PET-OMAD-S (machine-learned potential) gives Hg₅ZnS₅Se (P2, no. 3) a shear modulus (VRH average) of 17.01 GPa, a modulus of elasticity (Hill average) of 46.55 GPa, a polycrystalline Poisson's ratio ν (Hill average) of 0.369, a longitudinal sound velocity v_l (polycrystalline) of 3.339 km s⁻¹, a speed of sound (shear waves, polycrystal) of 1.523 km s⁻¹ and an elastic-constant Debye temperature T_D of 175.6 K.
DFT-PBEsol gives MgAl (R3̄m, no. 166) (-3% uniaxial strain along [1-100], other dimensions held) (remark: without LO-TO splitting) a highest Γ-point phonon frequency of 314 1/cm.
DFT-PBE gives CaIrO3 (Cmcm) a first-shell O bond distance (max.) of 2.059 Å.
rVV10 predicts that B₂NP (P3̄m1, no. 164) (at 2 GPa) has a lattice parameter a of 2.629 Å, a cell length c of 14.09 Å, a crystal density of 2.623 g/cm³, a mean nearest-neighbour distance of 1.661 Å, a distance from nitrogen to the closest atom in its first coordination shell of 1.518 Å and a first-shell N bond distance (max.) of 1.518 Å.
DFT-PBE predicts that GaTa (Cmmm) (+1.5% uniaxial strain along [010]) (remark: without LO-TO splitting) has a highest Γ-point phonon frequency of 230 1/cm.
PET-OMAD-S+D3(BJ) (machine-learned potential) predicts that AsSbSe₃ (R3m, no. 160) has an elastic constant C44 of 35.56 GPa and a polycrystalline Poisson's ratio ν (Hill average) of 0.269.
DFT-PBE predicts that a 2D sheet of Bi₂Te₂Se (+2% biaxial strain in its plane) has an EA of 4.89 eV.
SCAN gives Co₃Ru₂Si₁₀ (I4/mmm, no. 139) (remark: doubtful: it includes the strain energy of another functional's geometry) a formation energy from the elements of -0.36 eV/atom.
EAM (force field) gives AgTiAl₂ (P6̄m2, no. 187) (remark: doubtful: it relaxed to a cell whose proportions differ from the given one's by over 8%; without LO-TO splitting) a highest Γ-point phonon frequency of 268 1/cm.
PBE+D3(BJ) gives TiMoS3Se (P3m1) (-1.5% uniaxial strain along [11-20]) a cell volume per atom of 18.3 Å³/atom.
PET-MAD-S 1.6 (machine-learned potential) gives ordered Ba₀.₅Sr₀.₅FI (R3̄m, no. 166) an incompressibility of 16 GPa.
DFT (LDA) predicts that Cd₃H₄O₅ (P3̄m1, no. 164) has a formation energy from the elements of -1.24 eV/atom.
DFT-PBEsol predicts that Sc3C2Br (P-3m1) (on the lattice of Sc3C2Cl) has a calculated energy gap of 0.31 eV.
DFT-PBE gives SnSi7 (Cm) (on the lattice of GeSi7) a calculated energy gap of 0.16 eV.
Stillinger-Weber (force field) predicts that ordered CdS₀.₄Se₀.₄Te₀.₂ (I4̄m2, no. 119) (-4.5% uniaxial strain along [001]) (remark: without LO-TO splitting) has a highest Γ-point phonon frequency of 380 1/cm.
AM05 gives a 2D sheet of plumbous oxide (+0.5% biaxial strain in its plane) (remark: without LO-TO splitting) a highest Γ-point phonon frequency of 463 1/cm.
GLLB-SC gives ordered AlP₀.₇₅As₀.₂₅ (Amm2, no. 38) (+2% biaxial strain in the (001) plane) a calculated energy gap of 2.39 eV.
DFT-PBEsol gives PbCd₃S₄ (R3m, no. 160) an electron band mass of 0.26 m_e.
MACE-MPA-0 (machine-learned potential) gives CHf₃O₈ (R3m, no. 160) a formation energy from the elements of -2.67 eV/atom.
DFT-PBE predicts that Pb₃CdSn₂Te₆ (Amm2, no. 38) has a first-shell Te bond distance (max.) of 3.419 Å.
DFT-PBEsol gives α-trizinc diphosphide (P4₂/nmc, no. 137) (+2% biaxial strain in the (001) plane, other dimensions held) a mean nearest-neighbour distance of 2.364 Å, a distance from phosphorus to the closest atom in its first coordination shell of 2.335 Å and a first-shell P bond distance (max.) of 2.594 Å.
DFT (LDA) predicts that AlVO₃ (R3c, no. 161) has a cell volume per atom of 9.0 Å³/atom.
PBE+D3 predicts that SnSiO4 (P-421m) (-0.75% biaxial strain in the (001) plane) has an electron band mass of 0.27 m_e.
rVV10 predicts that Mo2S2SeTe (P3m1) has a lattice parameter a of 3.339 Å, a cell length c of 26.15 Å, a crystal density of 6.085 g/cm³ and a mean nearest-neighbour distance of 2.546 Å.
DFT-PBEsol gives PbSi₃CGe₃ (Cm, no. 8) a calculated energy gap of 0.00 eV.
DFT-PBE predicts that rubidium-intercalated graphite (RbC₈) (at 4 GPa) (remark: doubtful) has a D(E) averaged from about 0.4 eV below to about 0.4 eV above E_F of 0.179 states/eV per atom.
hybrid DFT (HSE06) predicts that a 2D sheet of cadmium(II) selenide has an EA of 4.41 eV.
Experiment gives ZrO2 (Pca21) a = 5.26, b = 5.068, c = 5.077 Å (diffraction, on the paper's own axes). Experiment gives unstrained ZrO2 (phase not stated) a density of 6.1 g/cm³ (structural zirconia ceramic). DFT-PBE gives polar orthorhombic zirconium oxide (-3.6% biaxial strain in the (100) plane) a lattice parameter a of 5.451 Å, a b-axis length of 4.915 Å, a cell length c of 4.944 Å, a crystal density of 6.179 g/cm³, a mean nearest-neighbour distance of 2.049 Å and a distance from zirconium to the closest atom in its first coordination shell of 2.016 Å.
BLYP+D3 predicts that a 2D sheet of antimony(III) sulfide (-1% biaxial strain in its plane) has an EA of 4.59 eV.
DFT (LDA) predicts that Mg2SnSiN4 (I-4) (+1.6% uniaxial strain along [001], other dimensions held) has a hole eff. mass (directional harmonic avg.) of 1.110 m_e, an energy relative to the unstrained structure of 1.798 meV atom⁻¹ and a uniaxial stress σ (positive in tension) of 3.050 GPa.
In experiments on La3Sn (Pm-3m), the volume is 33.65 Å³/atom (diffraction). r2SCAN+D3(BJ) predicts that La₃Sn (Pm3̄m, no. 221) has a cell volume per atom of 31.3 Å³/atom.
DFT-PBEsol gives ordered Sc₀.₇₅In₀.₂₅N (Cmmm, no. 65) (-1.2% biaxial strain in the (001) plane) a lattice parameter a of 6.270 Å, a b-axis length of 8.958 Å, a cell length c of 3.219 Å, a crystal density of 5.615 g/cm³, a mean nearest-neighbour distance of 2.214 Å and a distance from nitrogen to the closest atom in its first coordination shell of 2.177 Å.